| Formula | Symmetry | System | Theory | Theoretical E_gap [eV] | lab value |
|---|---|---|---|---|---|
| AuBS₂ | I4̄2d | - | PBE | 1.35 | - |
| ScAgBr4 | P2/m | -2.4% uniaxial strain along [001] | PBE+D3(BJ) | 1.35 | - |
| ZnPbO₂ | P4mm | +1% uniaxial strain along [100] | optB88-vdW | 1.70 | - |
| TaSi₃C₄ | Pm | at 3 GPa | GFN1-xTB (tight binding) | 0.00 | - |
| CuCd₄As₃ | P6̄m2 | at 0.5 GPa | PBEsol | 0.00 | - |
| BaMgTe₂O₇ | Ama2 | -3% uniaxial strain along [100] | LAK | 3.02 | - |
| ordered W₀.₅Mo₀.₅S₂ | - | two-dimensional structure | GFN1-xTB (tight binding) | 1.69 | - |
| TaMoCSn | Pmm2 | - | PBEsol | 0.00 | - |
| In2AlP2Sb | Imm2 | -2% biaxial strain in the (001) plane | PBE0 | 1.77 | - |
| In2GaAl3N6 | P31m | +1.2% uniaxial strain along [0001] | RPBE | 1.47 | - |
| ordered Ta₀.₅Nb₀.₅N | Pmm2 | +1% biaxial strain in the (001) plane | LDA | 0.00 | - |
| RbAlPBr | Cc | - | HSE06 | 2.90 | - |
| Li₁₂Sc₄SO₁₁ | Amm2 | - | r²SCAN+rVV10 | 0.30 | - |
| CdSnO₃ | R32 | +1% biaxial strain in the (11-20) plane | PBE | 0.32 | unstrained CdSnO3 (Pnma): band gap 3.0 eV (powder) |
| Sn2GePb | P3m1 | -1% uniaxial strain along [0001] | PBEsol | 0.00 | - |
| Li6NbAsO8 | P2 | +3% uniaxial strain along [010] | vdW-DF-C09 | 2.86 | - |